monoclinic InGaSSe (#8) was studied in TASK, where its calculated smallest direct gap equals 1.565 eV.

Experiment gives TlBr (CsCl structure, Pm-3m) a smallest direct gap of 3.02 eV (4.2 K, X6+ to X6-). Within SOGGA, NaCl-type TlBr is found to have a calculated smallest direct gap of 1.767 eV.

Within HSE06, tetragonal KAgCl₂ (#115) is found to have a calculated smallest direct gap of 3.052 eV.

Within SCAN0, tetragonal Au₂InGaS₄ (#82) (using the Ag₂InGaS₄ cell parameters) is found to have a calculated smallest direct gap of 1.380 eV.

monoclinic BaMgB₂O₅ (#5) was studied in sX-LDA, where its calculated smallest direct gap equals 6.145 eV.

monoclinic InGa₂AlP₄ (#8) was studied in HSE06, where its calculated smallest direct gap equals 2.448 eV.

Within evGW0@r2SCAN, trigonal CsLaHgBr₆ (#149) (under an applied pressure of 1 GPa) is found to have a calculated smallest direct gap of 4.398 eV.

Within HSE06, tetragonal GeSiS₄ (#82) is found to have a calculated smallest direct gap of 3.848 eV.

Within HSE06, Ca2SSe (R-3m) (+1.5% uniaxial strain along [0001], other dimensions held) is found to have a calculated smallest direct gap of 3.976 eV.

When unstrained MoSe2 (P63/mmc) is measured, the smallest direct gap is 1.55 eV (single crystal, 300 K, A exciton transition energy, exciton binding not added, piezoreflectance). Within MGGAC, 3R-MoSe₂ (+1.5% strain along [112̄0], no Poisson relaxation) is found to have a calculated smallest direct gap of 1.445 eV.

Experimentally, Ga0.8In0.2As (alloy, F-43m) has a band gap of 1.13 eV (film, 300 K, direct; epitaxial single crystal on (100) GaAs, n = 1e17-1e18 cm-3, electroreflectance). InGa4As5 (I-4) was studied in r2SCAN, where its calculated smallest direct gap equals 0.739 eV.

Within PBEsol, monoclinic Pb₂Cd₂S₃Te (#6) is found to have a calculated smallest direct gap of 1.230 eV.

monoclinic CdN₆ (#5) (+2.4% [100] uniaxial strain) was studied in LDA, where its calculated smallest direct gap equals 1.893 eV.

In experiments on unstrained GeS (Pnma), the smallest direct gap is 1.7 eV (single crystal, 20 K, photoreflectance). Within HSE06, trigonal GeS (#156) (+2% (0001) biaxial strain, out-of-plane dimension fixed) is found to have a calculated smallest direct gap of 2.146 eV.

Within HSE06, rhombohedral MgCd₂WO₆ (#146) is found to have a calculated smallest direct gap of 4.076 eV.

Experiment gives unstrained TaNO (P21/c) a smallest direct gap of 2.67 eV (powder, optical). β-TaNO (-1% equibiaxial strain in (001)) was studied in r2SCAN, where its calculated smallest direct gap equals 2.607 eV.

Within DD-RSH-CAM, tetragonal Al₂BP₃ (#119) (applied [110]–[001] shear of +2.25%) is found to have a calculated smallest direct gap of 1.891 eV.

monoclinic PS₂ (#12) was studied in PBEsol+D3(BJ), where its calculated smallest direct gap equals 0.169 eV.

Sc2In2Ga3N7 (R3m) (on the lattice of Sc2In2Al3N7) was studied in HSE06, where its calculated smallest direct gap equals 2.235 eV.

Cs2RbSbF6 (Fm-3m) was studied in SCAN, where its calculated smallest direct gap equals 4.499 eV.

rhombohedral InAl₄PAs₄ (#160) was studied in PBEsol, where its calculated smallest direct gap equals 1.040 eV.

double perovskite MgLa₂GeO₆ (under an applied pressure of 15 GPa) was studied in GW (G₀W₀@HSE06), where its calculated smallest direct gap equals 6.797 eV.

hexagonal MgCN₂ (#194) (-3.6% [11̄00] uniaxial strain) was studied in GLLB-SC, where its calculated smallest direct gap equals 6.304 eV.

Experimentally, Sc2Se3 (Fddd) has a band gap of 2.13 eV. monoclinic Sc₂Se₃ (#15) was studied in evGW0@r2SCAN, where its calculated smallest direct gap equals 2.074 eV.